Computed values

r2SCAN meta-GGA gives Zr substituting for V in ScV2B6 (space group P6/mmm) (1 in 12) a unit cell dimension a of 5.257 Å, a lattice constant c of 3.220 Å, an avg. dopant–NN distance (12 neighbors) of 2.426 Å and a relative change in volume per atom of 1.893 %.

r²SCAN+D3(BJ) predicts that Ti2VSn2S10 (space group C2/m, No. 12) has a unit cell dimension a of 30.33 Å, a cell length b of 3.517 Å, a lattice constant c of 5.790 Å, a crystal density of 3.790 g/cm3, a mean NN distance of 2.417 Å and an interaxial angle β in the conventional cell of 90.09 °.

r2SCAN meta-GGA predicts that Ga-site Ge in ordered Sc0.4Ga0.2Al0.4N (space group R-3m, No. 166) (1 of 4 replaced) has a unit cell dimension a of 3.018 Å, a lattice constant c of 36.85 Å, an avg. dopant–NN distance (6 neighbors) of 2.058 Å and a relative change in volume per atom of -0.410 %.

rVV10 predicts that As substituting for S (site 1 of 4) in Bi5SbS4Te5 (space group P3m1) (1 in 12) has a unit cell dimension a of 4.292 Å, a lattice constant c of 29.46 Å, an avg. dopant–NN distance (3 neighbors) of 2.905 Å and a relative change in volume per atom of -0.389 %.

r2SCAN meta-GGA predicts that Yb-site Lu in Yb4As3 (space group I-43d, No. 220) (1 of 16 replaced) has a unit cell dimension a of 8.749 Å, an avg. dopant–NN distance (9 neighbors) of 3.110 Å and a relative change in volume per atom of -0.696 %.

r2SCAN meta-GGA gives K substituting for Na in NaLiZnO2 (space group P3m1) (1 in 9) a unit cell dimension a of 3.282 Å, a lattice constant c of 5.874 Å, an avg. dopant–NN distance (9 neighbors) of 2.619 Å and a relative change in volume per atom of 2.422 %.

DFT (PBEsol) gives Au-site In in YAuBi2 (space group C2/m, No. 12) (1 of 8 replaced) a unit cell dimension a of 6.545 Å, a cell length b of 6.546 Å, a lattice constant c of 10.12 Å, an avg. dopant–NN distance (12 neighbors) of 3.171 Å and a relative change in volume per atom of 0.894 %.

r2SCAN meta-GGA predicts that Mg-site Pb in MgCu5 (space group F-43m, No. 216) (1 of 4 replaced) has a unit cell dimension a of 6.834 Å, an avg. dopant–NN distance (16 neighbors) of 2.929 Å and a relative change in volume per atom of 2.331 %.

DFT (PBEsol) gives Co5Ni3B4 (space group Amm2, No. 38) a unit cell dimension a of 6.920 Å, a cell length b of 4.167 Å, a lattice constant c of 6.989 Å, a crystal density of 8.470 g/cm3, a mean NN distance of 2.078 Å and an average distance from Co to its 15 nearest neighbors of 2.432 Å.

r2SCAN meta-GGA gives O-site Se (next to 2 Cu) in Sr2CuO3 (space group Immm, No. 71) (1 of 15 replaced) a unit cell dimension a of 3.651 Å, a cell length b of 4.085 Å, a lattice constant c of 12.61 Å, an avg. dopant–NN distance (2 neighbors) of 2.332 Å and a relative change in volume per atom of 7.921 %.

r2SCAN meta-GGA gives Se substituting for Te (next to 4 Hg) in MgCd2Hg2Te5 (space group F222) (1 in 15) a unit cell dimension a of 6.526 Å, a cell length b of 6.527 Å, a lattice constant c of 32.52 Å, an avg. dopant–NN distance (4 neighbors) of 2.710 Å and a relative change in volume per atom of -1.183 %.

r2SCAN meta-GGA gives Ga3Al3P4As2 (space group P3m1, No. 156) a unit cell dimension a of 3.913 Å and a lattice constant c of 19.17 Å.

r2SCAN meta-GGA predicts that LaAu4Ag2 (space group I4/mmm) has a unit cell dimension a of 7.236 Å and a lattice constant c of 5.406 Å.

HSE06 hybrid DFT gives Cu2HgGeS3Te (space group Cm, No. 8) a unit cell dimension a of 8.093 Å, a cell length b of 8.007 Å, a lattice constant c of 6.736 Å, a crystal density of 5.842 g/cm3, a mean NN distance of 2.350 Å and an interaxial angle β in the conventional cell of 125.6 °.

r²SCAN+D3(BJ) gives InAlSe3 (space group Cmc2_1, No. 36) a unit cell dimension a of 3.926 Å, a cell length b of 20.29 Å and a lattice constant c of 6.431 Å.

r2SCAN meta-GGA gives B-site Be (site 1 of 2) in GaAlBP3 (space group P3m1, No. 156) (1 of 6 replaced) a unit cell dimension a of 3.647 Å, a lattice constant c of 18.39 Å, an avg. dopant–NN distance (4 neighbors) of 2.284 Å and a relative change in volume per atom of 1.128 %.

r2SCAN meta-GGA gives Se-site Bi (next to 1 Y) in Ba2YInSe5 (space group P2_1, No. 4) (1 of 20 replaced) a unit cell dimension a of 4.277 Å, a cell length b of 13.66 Å, a lattice constant c of 9.737 Å and a relative change in volume per atom of 1.344 %.

r2SCAN meta-GGA gives Pt-site Pd (site 2 of 3) in Ti4CoPt3Si4 (space group Pm, No. 6) (1 of 6 replaced) a unit cell dimension a of 6.290 Å, a cell length b of 3.746 Å, a lattice constant c of 7.258 Å, an avg. dopant–NN distance (4 neighbors) of 2.376 Å and a relative change in volume per atom of -0.072 %.

DFT (PBEsol) gives UAs (space group Fm-3m) a unit cell dimension a of 5.685 Å, a crystal density of 11.31 g/cm3, a mean NN distance of 2.842 Å and a separation of the closest pair of atoms of 2.842 Å. When it is measured, a = 5.779 Å (300 K) and the density is 10.81 g/cm³ (NaCl type).

r2SCAN meta-GGA predicts that Sn-site Bi in GeSiCSn (space group Pmc2_1, No. 26) (1 of 8 replaced) has a unit cell dimension a of 3.776 Å, a cell length b of 6.542 Å, a lattice constant c of 5.966 Å, an avg. dopant–NN distance (2 neighbors) of 2.445 Å and a relative change in volume per atom of 1.607 %.

r2SCAN meta-GGA gives Sn-site Sb in La2SnGe2 (space group P4/mbm, No. 127) (1 of 6 replaced) a unit cell dimension a of 7.706 Å, a lattice constant c of 4.482 Å, an avg. dopant–NN distance (4 neighbors) of 3.135 Å and a relative change in volume per atom of 0.184 %.

r²SCAN+rVV10 predicts that Pt-site Re in 1T-PtS2 (1 of 9 replaced) has a unit cell dimension a of 3.546 Å, a lattice constant c of 5.220 Å, an avg. dopant–NN distance (6 neighbors) of 2.424 Å and a relative change in volume per atom of 1.424 %.

r2SCAN meta-GGA predicts that Nb2CSi (space group P63/mmc) has a unit cell dimension a of 3.228 Å, a lattice constant c of 12.34 Å, a crystal density of 6.739 g/cm3, a mean NN distance of 2.324 Å and a separation of the closest pair of atoms of 2.215 Å.

r2SCAN meta-GGA predicts that Nb2WMo8 (space group C2/m, No. 12) has a unit cell dimension a of 16.23 Å, a cell length b of 3.169 Å, a lattice constant c of 7.113 Å, a crystal density of 10.70 g/cm3, a mean NN distance of 2.718 Å and an interaxial angle β in the conventional cell of 105.3 °.